Calculated properties

Compound & Space group & Method & Remark & Result & observed \\
\hline
CuCoMnF₆ & #4 & r2SCAN+U & - & volume 11.8 Å³ per atom & - \\
BiCoS₃ & #62 & r2SCAN+rVV10 & - & volume 18.7 Å³ per atom & - \\
cubic K2LiAlF6 & Fm-3m & r2SCAN meta-GGA & - & shear modulus 32 GPa; Young's modulus 81 GPa & - \\
RbAuSe & Cmcm & HSE06, on r2SCAN+rVV10's cells & - & slope of the HSE06 band gap with pressure -19 meV per GPa; HSE06 gap's slope with the logarithm of the volume 0.34 eV & - \\
AgCoS₂ & #166 & r2SCAN+rVV10 & - & net magnetic moment 0.00 μB per atom & - \\
La₃Mn₂As₂F₇ & #44 & r2SCAN+U & - & volume 18.6 Å³ per atom & - \\
UFeNiRh4 & P4/mmm & DFT (PBE) & - & formation energy -0.14 eV per atom & - \\
NaCaMnF₆ & #4 & r2SCAN+U+rVV10 & the magnetic order is undecided & largest atomic moment 3.25 μB; magnetisation 0.00 T; lead of parallel spins over the best other order 0.0 meV per magnetic atom & - \\
LaScO₃ & #161 & HSE06 hybrid DFT & - & theoretical band gap 5.87 eV & LaScO3 (Pnma): band gap 6.0 eV (onset of optical conductivity) \\
ThRu₂P₂ & #62 & r2SCAN meta-GGA & - & formation energy -1.14 eV per atom & - \\
NaIn(TeO₃)₂ & #61 & r2SCAN+rVV10 & - & density 5.49 g/cm³; energy above competing phases 4 meV/atom; cohesive energy 4.10 eV/atom & - \\
UO3 & Pm-3n & r2SCAN+U & the magnetic order is undecided & largest atomic moment 0.98 μB; magnetisation 0.00 T; size of the spin polarisation at Fermi level 0.0 %; lead of parallel spins over the best other order -4 meV per magnetic atom & - \\
VI₂Br & #12 & r2SCAN+rVV10 & - & exfoliation energy 13.0 meV/Å²; depth of a free layer's highest filled level below the vacuum's 6.06 eV; net moment of a free layer 10.0 μB per nm²; theoretical excess of a free layer's least direct gap over its band gap 0.05 eV; theoretical excess of a free layer's band gap over the crystal's 0.24 eV & - \\
CsBa₂CrTe₄ & #20 & r2SCAN meta-GGA & - & largest atomic moment 3.18 μB; magnetisation 0.00 T; lead of parallel spins over the best other order -3 meV per magnetic atom & - \\
KMn2O3 & Cmc21 & r2SCAN+U & - & density 3.60 g/cm³; energy above competing phases 114 meV/atom; states at Fermi level 0.24 per eV per atom & - \\
Rb₂Pb₂Se₃ & #15 & HSE06 hybrid DFT & - & theoretical band gap 2.00 eV & - \\